- ScGe2GaSeS4 [Cm, No. 8], on the lattice of ScGe2SbSeS4: GW (G0W0 from r2SCAN) computed band gap 0.81 eV
- CsLaSe2 [P-3m1, No. 164], on the lattice of CsYSe2: DFT-HSE06 computed band gap 2.72 eV
- La2FeAlO6 [I4/m, No. 87], -1.5% biaxial strain in the (001) plane: HISS (remark: not the ground state) computed band gap 4.63 eV
- SnGe3 [R-3m, No. 166], +2% uniaxial strain along [11-20]: DFT-HSE06 computed band gap 0.00 eV
- PbSi3Ge4 [R3m, No. 160], -2.25% biaxial strain in the (0001) plane: rev-vdW-DF2 computed band gap 0.00 eV
- Ba4SSe3 [Cmmm, No. 65], -2.4% biaxial strain in the (100) plane: DFT-HSE06 computed band gap 2.77 eV
- TiPtCu [P4/nmm, No. 129]: HSE12s computed band gap 0.00 eV
- monoclinic ZnMoO4: DFT-HSE06 computed band gap 3.74 eV; vs experiment: optical gap 3.17 eV (at an unstated temperature, by optical absorption, on a powder of microcrystals)